Q: What does N12 give for cubic perovskite AlBiO3?
A: The V/N is 10.4 Å³/atom.

Q: What does r²SCAN give for Ag4SnSiS6 (No. 8)?
A: The V/N is 22.8 Å³/atom.

Task: estimate the GGA-PBEsol result for Fe3Co3Pt2 (No. 69) (-2.25% (010) biaxial strain).
Answer: V/N 11.8 Å³/atom

Q: What does MS-PBEl give for PtNi2Ga (I-4m2)?
A: The V/N is 12.4 Å³/atom.

In experiments on NbS (P-6m2), the volume is 15.55 Å³/atom (diffraction).
Q: What does r²SCAN give for NbS (P-6m2)?
A: The V/N is 15.6 Å³/atom.

Task: estimate the HSE12 result for CaCdMn8As4 (No. 10).
Answer: theoretical band gap 0.00 eV

Q: What does GGA-PBEsol give for Al7PBi2Sb4 (R3m)?
A: The formation energy is -0.06 eV per atom.

Task: estimate the PET-OMat-S (machine-learned potential) result for NiLiAs (No. 216).
Answer: polycrystalline P-wave velocity 4.768 km s⁻¹, transverse sound velocity vt of the polycrystalline aggregate 2.389 km s⁻¹ and Debye temperature from elastic constants 328.8 K